Simulation summary

## PdNiSi2 [P4/mmm], on the lattice of PdNiGa2
DFT-PBEsol results
density of states within about 0.2 eV of the Fermi level: 0.400 states/eV per atom
mean Fermi velocity: 6.571 10⁵ m/s
Drude plasma energy (mean over directions): 6.572 eV
Drude plasma energy (in the basal plane): 6.704 eV
Drude plasma energy (along c): 6.299 eV
resistivity times mean free path, ρλ (mean over directions): 9.015 10⁻¹⁶ Ω m²

## B11 TiAg [P4/nmm, #129]
DFT-HSE06 results
calculated band gap: 0.00 eV

## monoclinic HfAg₂In [P2/m, #10]
DFT (LDA) results
remark: doubtful: it includes the strain energy of another functional's geometry
formation energy: -0.06 eV per atom

## cubic MoO₂ [Fm3̄m, #225]
optB88-vdW results
net magnetic moment: 0.67 μB per atom

## monoclinic CaCu₂Sn₂ [C2/m, #12], same cell size and shape as SrCu₂Sn₂
HSEsol+SOC results
calculated band gap: 0.00 eV

## monoclinic Ba₂LaNbO₆ [C2/m, #12], +1% axial strain in the [100] direction
DFT-HSE06 results
longest distance from La to its first shell of neighbours: 2.404 Å
mean transverse strain: -0.284 %

## tetragonal BaPdAlSi₂ [I4̄m2, #119]
DFT-PBEsol results
elastic constant C33: 142.8 GPa
elastic constant C44: 61.36 GPa
Drude plasma energy (mean over directions): 4.074 eV
Drude plasma energy (in the basal plane): 4.468 eV
Drude plasma energy (along c): 3.140 eV
resistivity times mean free path, ρλ (mean over directions): 20.86 10⁻¹⁶ Ω m²

## 4H-SnS₂ [P6₃mc, #186]
rev-vdW-DF2 results
calculated band gap: 0.73 eV
measured: band gap 2.22 eV (4-layer polytype, optical absorption)